Ga5Al3As7Sb in Pm, neutral As vacancy (site 4 of 7), 32-atom cell by AK13 (remark: doubtful: the moment doesn't fit the electron count, so bands are partly filled on this k-mesh) => net spin magnetization integrated over the cell 0.889 μB, maximum spin magnetic moment on a single atom 0.162 μB
Rh2Co3 in No. 166 by DFT (PBEsol) => speed of sound (shear waves, polycrystal) 3.443 km/s, ΘD (elastic) 499.4 K
InAl3As4 in I212121, neutral Al vacancy (site 1 of 3), 32-atom cell by DFT (r2SCAN) => average outward relaxation of the first-neighbor shell around the defect -0.132 Å, maximum host-atom displacement Δr_max 0.185 Å
CaIrGaSn in No. 36, (010) face, 10.5 Å film by r2SCAN+SOC (remark: doubtful) => DOS near EF (about ±0.2 eV) 0.495 states/eV per atom
sillimanite (Al2SiO5) in No. 62, S on the O site (next to 1 Si), 1 in 20 by RS-DDH => calculated widest band gap in the vicinity of the Fermi level 7.498 eV, calculated gap between the highest occupied and lowest unoccupied levels 7.498 eV [expt.: undoped Al2SiO5 (Pnma): band gap = 9.1 eV (single crystal, XPS valence edge plus core-level electron energy loss onset)]
Ta5Cr in No. 65 by r2SCAN+rVV10 => DOS near EF (about ±0.2 eV) 1.123 states/eV per atom
RuIrO4 in No. 65, N on the O site (next to 2 Ir and 1 Ru), 1 in 16 by HISS => DOS near EF (about ±0.4 eV) 0.242 states/eV per atom
BTO in No. 20, Cs on the Ba site (site 1 of 2), 1 in 6 by hybrid DFT (HSE06) (remark: doubtful: it includes the strain energy of another functional's geometry) => substitution energy 5.74 eV
BaNiAuP in P4/nmm by DFT (r2SCAN) => calculated bandgap energy 0.00 eV
Fe2Pt3Ni4 in C2/m by PET-OMat-S (machine-learned potential) => bulk elastic modulus 124 GPa
Li8Rh4AlGa3 in No. 215, Hg on the Ga site, 1 in 6 by SCAN (remark: doubtful: it includes the strain energy of another functional's geometry) => substitution energy 1.05 eV
Ba5Co5O14 in No. 164 by hybrid DFT (HSE06) (remark: doubtful) => calculated widest band gap in the vicinity of the Fermi level 2.108 eV
zirconium dioxide, (110) slab, about 7 Å thick by DFT (PBEsol) => IP 5.81 eV
MoNi2Al in No. 123 by DFT (r2SCAN) => DOS near EF (about ±0.4 eV) 0.738 states/eV per atom
ordered Sb2Se1.5Te1.5 in No. 71, (100) face, 8.5 Å film by HSEsol => calculated bandgap energy 0.00 eV [expt.: bulk Sb2Se1.5Te1.5 (alloy): optical gap = 0.09 eV (optical properties)]
In4Al3P5Sb2 in Cm by DFT-LDA => calculated widest band gap in the vicinity of the Fermi level 0.317 eV, calculated gap between the highest occupied and lowest unoccupied levels 0.317 eV